PBE0@PBE gives a (110) slab of indium monophosphide (12.6 Å film) a calculated lowest direct bandgap of 2.264 eV. Measurements on bulk InP (F-43m) find a band gap of 1.42 eV.

PBE+D3(BJ) gives MoTe2 (space group P21/m) a cell parameter a of 6.336 Å, a b of 3.468 Å, a unit-cell edge length c of 13.28 Å, a density of 8.016 g cm⁻³, an average nearest-neighbor distance ⟨d_NN⟩ of 2.729 Å and a conventional unit-cell parameter β of 94.19 degrees. In the lab, MoTe2 (P21/m) shows a = 6.339, b = 3.466, c = 13.844 Å (1T' monoclinic, X-ray diffraction, on the paper's own axes) and a density of 7.67 g/cm³ (β, monoclinic).

LDA gives a (100) film of AlCu (about 11 Å thick) (remark: doubtful) a near-Fermi-level density of states (DOS, window half-width ≈ 0.2 eV) of 0.357 states/eV per atom.

r2SCAN gives tin at the arsenic position (site 5 of 6) in InGa₂As₃ (space group P3m1, No. 156) (1 in 18) a ΔE_sub of 1.86 eV.

r2SCAN predicts that the (10-10) surface of CoAl (space group R-3m) (4.6 Å film) has a net magnetization of 0.53 μ_B/atom.

PBE gives BaCuNiAs₂ (space group I4̄m2, No. 119) a cell parameter a of 4.202 Å, a unit-cell edge length c of 11.73 Å, a density of 6.565 g cm⁻³, an average nearest-neighbor distance ⟨d_NN⟩ of 2.627 Å and a minimum interatomic distance of 2.425 Å.

r2SCAN gives NbCrAlC (space group P6₃mc, No. 186) a near-Fermi-level density of states (DOS, window half-width ≈ 0.4 eV) of 0.558 states/eV per atom.

PBE+D3(BJ) gives the (110) surface of fcc Ca (space group Fm-3m) (11.7 Å film) a work function φ of 2.83 eV. In the lab, Ca (Fm-3m) shows a work function of 2.87 eV (photoelectric).

MACE-MPA-0+D3(BJ) (machine-learned potential) gives YLu₃O₆ (space group R3, No. 146) an average volume per atom of 13.6 Å^3/atom.

PBEsol gives a (100) slab of MoSi2-type Hf₂Cu (7.8 Å film) a near-Fermi-level density of states (DOS, window half-width ≈ 0.2 eV) of 1.033 states/eV per atom.

optB88-vdW gives a (111) slab of Cu3Au-type TiPt₃ (13.5 Å film) a work function φ of 5.43 eV. Experiment gives it a work function of 5.02 eV (single crystal, (111) face, ultraviolet photoelectron spectroscopy).

r2SCAN predicts that P substituting for O (next to 5 Ca and 1 Cd) in Ca3CdO4 (space group Cmmm) (1 in 16) has a ΔE_sub of 7.23 eV.

PW91 predicts that niobium at the titanium position in hafnium titanate (space group P2₁, No. 4) (12.5% Nb) has a net μ_spin per cell of 1 Bohr magnetons and a largest on-site spin moment of 0.177 Bohr magnetons.

PBEsol gives the (100) surface of BaZnOS (space group Cmcm) (9.8 Å film) an ionization potential (IP) of 4.56 eV.

MACE-MPA-0 (machine-learned potential) predicts that the (010) surface of Ta2NbN3 (space group Imm2) (13.5 Å film) has a surface energy σ of 2.20 J/m².

PBEsol predicts that a (001) slab of Ga₂Al₂GeO₈ (space group C2/m, No. 12) (7.6 Å film) has an average nearest-neighbor distance ⟨d_NN⟩ of 1.820 Å, a distance between the top and bottom atomic planes of the slab of 6.919 Å and a minimum interatomic distance of 1.745 Å.